Simulation summary

Sn₂SSe₃ (space group Cm), nanosheet, 3L by TPSS (remark: doubtful) -> VBM depth below vacuum 5.96 eV
Hg₂STe(11-20) slab (space group P3m1), 6.6 Å thin film by GGA-PBE -> VBM depth below vacuum 5.35 eV
LiNbO3 (space group C2/c), (001) surface, 9.8 Å film by GGA-PBEsol -> VBM depth below vacuum 6.28 eV
SiGe(001) slab (space group Pnma), 3.4 Å film with H-terminated surfaces by HSEsol -> VBM depth below vacuum 5.30 eV
CdHgBe₂S₄(11-20) slab (space group P3m1), 5.6 Å thin film by PBE0@PBE -> VBM depth below vacuum 7.01 eV
BaS₂(010) slab (space group C2/c), 7.2 Å thin film by GGA-PBE -> VBM depth below vacuum 3.56 eV
CdSb-type ZnSb(001) slab, 8.1 Å thin film by GGA-PBEsol -> VBM depth below vacuum 4.63 eV
SiSn(10-10) slab (space group P6₃mc), 7.3 Å film with H-terminated surfaces by r²SCAN -> VBM depth below vacuum 4.72 eV
3C-AlN(110) slab, 9.3 Å thin film by r2SCAN+rVV10 -> VBM depth below vacuum 5.88 eV; vs measured: AlN (P63mc): ionisation energy = 9.5 eV (air-exposed epitaxial film, unchanged after sputter and anneal, synchrotron ARUPS)
Zn2STe (space group R3m), (11-20) surface, 4.1 Å film by HSE06@PBE -> VBM depth below vacuum 6.42 eV
CdSiP2 (space group R3m), (11-20) surface, 7.8 Å film by revPBE -> VBM depth below vacuum 4.99 eV
GaSb(110) slab, 10.7 Å thin film by PBE+D3(BJ) -> VBM depth below vacuum 4.47 eV; vs measured: ionisation energy = 4.91 eV ((110) face)
GeSi₃(11-20) slab (space group R3m), 3.9 Å film with H-terminated surfaces by GGA-PBE -> VBM depth below vacuum 5.09 eV
SiO₂, slab model of the (0001) surface, thickness: approx. 7 Å by rSCAN -> VBM depth below vacuum 8.93 eV
cinnabar-type HgTe(10-10) slab, 15.1 Å thin film by PBE+rVV10L -> VBM depth below vacuum 5.16 eV; vs measured: HgTe (F-43m): ionisation energy = 5.5 eV (photoelectric threshold)
AlBN₂, silicon substitutional on boron (SiB) in a sheet, 1 out of 8 by LDA -> VBM depth below vacuum 3.25 eV
Sn₂Ge₃S₇Se₃, nanosheet by rSCAN (remark: doubtful) -> VBM depth below vacuum 6.33 eV
BiIr₂NbS₈ (space group Pmn2₁), nanosheet, 2L by PBE+D3(BJ) (remark: doubtful) -> VBM depth below vacuum 5.59 eV
InGa2P2As, (100) film, about 8 Å thick (on the ordered crystal's own axes) by HSE06@PBE -> VBM depth below vacuum 5.52 eV
PbCdS₂(100) slab (space group Pmn2₁), 7.7 Å thin film by GGA-PBEsol -> VBM depth below vacuum 5.27 eV
wurtzite MgSe (space group P63mc), (11-20) surface, 8.4 Å film by optB88-vdW -> VBM depth below vacuum 6.56 eV
GaAlNAs (space group R3m), (11-20) surface, 5.4 Å film by PBE+D3 -> VBM depth below vacuum 5.02 eV
WZ GaAs(10-10) slab, 6.9 Å thin film by GGA-PBEsol -> VBM depth below vacuum 4.94 eV; vs measured: GaAs (phase not stated): ionisation energy = 5.47 eV (photothreshold)
Ga₄AlBi₅(100) slab (space group Imm2), 4.5 Å thin film by GGA-PBEsol -> VBM depth below vacuum 4.45 eV